orthorhombic Cr5V (Cmmm, No. 65), neutral vacant Cr site (Va_Cr) (next to 8 Cr), supercell of 24 atoms by LDA (VWN) -> average DOS within approximately ±0.4 eV of the Fermi level 0.817 states/eV per atom
monoclinic Sn2Be2PAs3 (C2, No. 5), Pb replacing Sn (PbSn), 6.25% Pb-doped by HSE06 -> calculated width of the largest electronic gap close to E_F 1.240 eV, calculated energy separation between the highest filled and lowest empty states 1.240 eV
cubic InAgIrMg (F-43m, No. 216), neutral Ag on the Ir site (AgIr), supercell of 32 atoms by HSE06 -> average DOS within approximately ±0.4 eV of the Fermi level 0.315 states/eV per atom
(110) cubic potassium fluorogermanate surface, thickness t = 5.8 Å by HSE06 -> calculated min. direct gap 8.588 eV
orthorhombic RuMgAs (Pnma, No. 62), neutral Mg on the Ru site (MgRu), 24-atom cell, μ_i = μ_i(pure element) by r2SCAN -> energy of formation 0.83 eV
tetragonal Mo4WNb3 (P4/mmm, No. 123), neutral vacant Nb site (VNb) (site 1 of 2), 32-atom cell, μ_i = μ_i(pure element) by PET-OMat-S (machine-learned potential) -> energy of formation 4.42 eV
VPd3 (P63/mmc) by r2SCAN -> average DOS within approximately ±0.2 eV of the Fermi level 0.684 states/eV per atom, spin polarization near the Fermi level 62.68 %, highest spin magnetic moment among all atomic sites 1.405 μ_B
cubic magnesium silicide, Ca replacing Mg (CaMg), sublattice concentration 1/16 by r2SCAN -> substitution energy E_sub -0.18 eV
Ag2TlAsS4 (I222), (100) surface, 10.0 Å film by HSE06 -> ionization potential (IP) 5.95 eV
cubic SnNi2O4 (Fd-3m, No. 227) by r2SCAN0 -> magnetization M 0.57 μ_B/atom
cubic AlPtFeHf (F-43m, No. 216), neutral Hf on the Al site (HfAl), supercell of 32 atoms by HSE06 -> average DOS within approximately ±0.4 eV of the Fermi level 0.340 states/eV per atom, spin polarization near the Fermi level 19.20 %, total magnetic moment per cell 9.034 μ_B, highest spin magnetic moment among all atomic sites 1.913 μ_B
tetragonal Al8Fe4Lu (I4/mmm, No. 139) by PBEsol -> average DOS within approximately ±0.4 eV of the Fermi level 0.579 states/eV per atom, spin polarization near the Fermi level -21.76 %, highest spin magnetic moment among all atomic sites 1.351 μ_B; vs observed: ordered moment = 1.3 μB (for Fe)
cubic CoTaGe (P-43m, No. 215) by optPBE-vdW -> calculated energy band gap 0.00 eV
Zn8SSe7 (P1), Fe substituting for Zn (site 3 of 6), 1 in 24 by PBEsol -> total magnetic moment per cell 4 μ_B, highest spin magnetic moment among all atomic sites 3.183 μ_B
(110) tetragonal MoTa2 surface (I4/mmm, No. 139), thickness t = 6.8 Å by SevenNet-l3i5 (machine-learned potential) -> E_surf 2.13 J m-2
Pb5S2SeTe2 (Imm2), (010) surface, 12.4 Å film by HSE06 -> E_surf 0.08 J m-2
(11-20) trigonal In6Ni3Pd surface (P3m1, No. 156), thickness t = 8.8 Å by r2SCAN+rVV10 (remark: doubtful) -> average DOS within approximately ±0.2 eV of the Fermi level 0.420 states/eV per atom
TiNb2 (I4/mmm), (110) surface, 11.5 Å film by optB88-vdW -> E_vac − E_F 4.13 eV
hexagonal RhSr3N3 (P63/m, No. 176), Co replacing Rh (CoRh), sublattice concentration 1/4 by r2SCAN -> substitution energy E_sub -0.63 eV
TlHgCl, film, in (100) orientation,, ca. 9 Å thick, in the ordered crystal's own setting, outermost Cl sites occupied by F by HISS -> ionization potential (IP) 4.83 eV
ZrIrSi, (100) film, about 13 Å thick, with Pb for the outermost Si by optB88-vdW -> average DOS within approximately ±0.2 eV of the Fermi level 0.750 states/eV per atom
hexagonal Zn2NiSr2P3 (P63/mmc, No. 194), Ba replacing Sr (BaSr), sublattice concentration 1/12 by PBEsol (remark: doubtful) -> spin polarization near the Fermi level -1.07 %, total magnetic moment per cell 0.177 μ_B
UNI (P4/nmm), sheet, 1 layer by rVV10+SOC (remark: doubtful) -> average DOS within approximately ±0.2 eV of the Fermi level 0.988 states/eV per atom
tetragonal La2Sb4O8BrCl (I4/mmm, No. 139) by HSE06 -> D_calc 6.196 g/cm^3, average nearest-neighbor distance ⟨d_NN⟩ 2.361 Å, length of lattice vector a 5.448 Å, length of lattice vector c 18.21 Å, mean bond length at the Cl site for 20-fold coordination 3.551 Å, mean bond length at the Br site for 20-fold coordination 3.551 Å